DFT results

MACE-MPA-0 (machine-learned potential) run on BiMnO2S in P4mm (remark: doubtful: it relaxed to a cell whose proportions differ from the given one's by over 8%) finished: c44 = 24.51 GPa, Poisson's ratio (Voigt–Reuss–Hill average) = 0.326, longitudinal acoustic velocity (polycrystalline average) = 4.855 km/s, vt (polycrystal) = 2.465 km/s, θD^el = 324.0 K
MACE-MPA-0 (machine-learned potential) run on rhombohedral CSi9 in R3m finished: c44 = 41.27 GPa, Poisson's ratio (Voigt–Reuss–Hill average) = 0.281, calculated Vickers hardness (empirical relation) = 6.800 GPa, longitudinal acoustic velocity (polycrystalline average) = 7.897 km/s, vt (polycrystal) = 4.357 km/s, θD^el = 546.2 K
DFT-PBEsol run on MoCo2 in Fd-3m finished: c44 = 148.4 GPa, highest spin magnetic moment among all atomic sites = 0.529 μ_B
MACE-MPA-0 (machine-learned potential) run on tetragonal NiRu5Ti4 in P4/mmm finished: c44 = 88.03 GPa, Poisson's ratio (Voigt–Reuss–Hill average) = 0.316, longitudinal acoustic velocity (polycrystalline average) = 6.219 km/s, vt (polycrystal) = 3.229 km/s, θD^el = 444.2 K
PET-MAD-S 1.6 (machine-learned potential) run on hexagonal MoN2Zr in P-6m2 finished: c44 = 142.8 GPa
PET-OMat-S (machine-learned potential) run on trigonal AsIn3NP in P3m1 finished: c44 = 24.98 GPa, Poisson's ratio (Voigt–Reuss–Hill average) = 0.313, calculated Vickers hardness (empirical relation) = 4.063 GPa, longitudinal acoustic velocity (polycrystalline average) = 4.273 km/s, vt (polycrystal) = 2.231 km/s, θD^el = 258.4 K
PET-OMAD-S (machine-learned potential) run on tetragonal AlCl6Cs2Cu in P4/mmm finished: c44 = 16.45 GPa
PET-OMat-S (machine-learned potential) run on rhombohedral zinc silicon nitride in R3m finished: c44 = 78.33 GPa
GFN1-xTB (tight binding) run on tetragonal Pb5STe4 in I4/mmm finished: c44 = 12.72 GPa, Poisson's ratio (Voigt–Reuss–Hill average) = 0.298
MACE-MPA-0+D3(BJ) (machine-learned potential) run on rhombohedral N5Sc4Y in R-3m finished: c44 = 160.9 GPa
GFN1-xTB (tight binding) run on trigonal Si3Sn5 in P3m1 finished: c44 = 14.03 GPa, Poisson's ratio (Voigt–Reuss–Hill average) = 0.377, calculated Vickers hardness (empirical relation) = 2.597 GPa, longitudinal acoustic velocity (polycrystalline average) = 4.252 km/s, vt (polycrystal) = 1.890 km/s, θD^el = 206.2 K
DFT-PBEsol run on L12 NbRu3 in Pm-3m finished: c44 = 187.3 GPa, Poisson's ratio (Voigt–Reuss–Hill average) = 0.286, longitudinal acoustic velocity (polycrystalline average) = 6.551 km/s, vt (polycrystal) = 3.584 km/s, θD^el = 490.5 K
GFN1-xTB (tight binding) run on rhombohedral Al2As6Ga5P in R3m finished: c44 = 26.91 GPa, Poisson's ratio (Voigt–Reuss–Hill average) = 0.273, calculated Vickers hardness (empirical relation) = 4.367 GPa, longitudinal acoustic velocity (polycrystalline average) = 4.527 km/s, vt (polycrystal) = 2.528 km/s, θD^el = 294.0 K
PW91 run on hexagonal gallium(III) arsenide in P63mc, on the lattice of InAs (remark: doubtful) finished: c44 = 23.94 GPa, Poisson's ratio (Voigt–Reuss–Hill average) = -0.007, longitudinal acoustic velocity (polycrystalline average) = 3.560 km/s, vt (polycrystal) = 2.526 km/s, θD^el = 263.5 K [observed: unstrained GaAs (F-43m): Poisson's ratio = 0.24, longitudinal speed of sound = 5.2 km/s (293 K), transverse speed of sound = 3.35 km/s (single crystal, 300 K, piezoelectrically active shear mode); unstrained GaAs (zinc blende, F-43m): Debye temperature = 360 K (calorimetric)]
MACE-MPA-0 (machine-learned potential) run on rhombohedral potassium niobium oxide finished: c44 = 25.93 GPa, Poisson's ratio (Voigt–Reuss–Hill average) = 0.360, longitudinal acoustic velocity (polycrystalline average) = 5.553 km/s, vt (polycrystal) = 2.594 km/s, θD^el = 363.2 K
PET-OMAD-S (machine-learned potential) run on tetragonal As2Ga3P in I-4m2, on the lattice of In3PAs2 finished: c44 = 33.65 GPa, Poisson's ratio (Voigt–Reuss–Hill average) = 0.002, longitudinal acoustic velocity (polycrystalline average) = 3.921 km/s, vt (polycrystal) = 2.770 km/s, θD^el = 297.1 K
PET-OMat-S (machine-learned potential) run on trigonal Al2Ru3Ti in P-3m1 finished: c44 = 88.37 GPa, Poisson's ratio (Voigt–Reuss–Hill average) = 0.301, longitudinal acoustic velocity (polycrystalline average) = 6.309 km/s, vt (polycrystal) = 3.368 km/s, θD^el = 465.4 K
PET-OMat-S (machine-learned potential) run on hexagonal AsCl2HfK in P-6m2 finished: c44 = 14.38 GPa
DFT-PBE run on In2GaPAs2 in P3m1 finished: c44 = 26.70 GPa, Poisson's ratio (Voigt–Reuss–Hill average) = 0.270, calculated Vickers hardness (empirical relation) = 4.432 GPa, longitudinal acoustic velocity (polycrystalline average) = 4.323 km/s, vt (polycrystal) = 2.426 km/s, θD^el = 269.1 K
DFT-PBEsol run on trigonal PbSi11 in P3m1 finished: c44 = 37.13 GPa, Poisson's ratio (Voigt–Reuss–Hill average) = 0.286, longitudinal acoustic velocity (polycrystalline average) = 6.429 km/s, vt (polycrystal) = 3.522 km/s, θD^el = 421.9 K
PET-OMat-S (machine-learned potential) run on alpha-Ti in P63/mmc finished: c44 = 48.23 GPa, Poisson's ratio (Voigt–Reuss–Hill average) = 0.265, longitudinal acoustic velocity (polycrystalline average) = 6.400 km/s, vt (polycrystal) = 3.622 km/s, θD^el = 463.3 K [observed: C44 = 46.7 GPa (hcp), Poisson's ratio = 0.321 (293 K), longitudinal speed of sound = 6.07 km/s (polycrystal, 295 K), transverse speed of sound = 3.12 km/s (commercially pure), Debye temperature = 420 K (α, calorimetric)]
MACE-MPA-0+D3(BJ) (machine-learned potential) run on rhombohedral AsLi2O6Ta in R-3 finished: c44 = 134.2 GPa
PET-OMat-S (machine-learned potential) run on rhombohedral Al3CoNi in R3m finished: c44 = 64.44 GPa, Poisson's ratio (Voigt–Reuss–Hill average) = 0.295, longitudinal acoustic velocity (polycrystalline average) = 6.055 km/s, vt (polycrystal) = 3.264 km/s, θD^el = 454.4 K
PET-MAD-S 1.6+D3(BJ) (machine-learned potential) run on trigonal AlGa2InSe4 in P3m1 finished: c44 = 10.34 GPa, Poisson's ratio (Voigt–Reuss–Hill average) = 0.257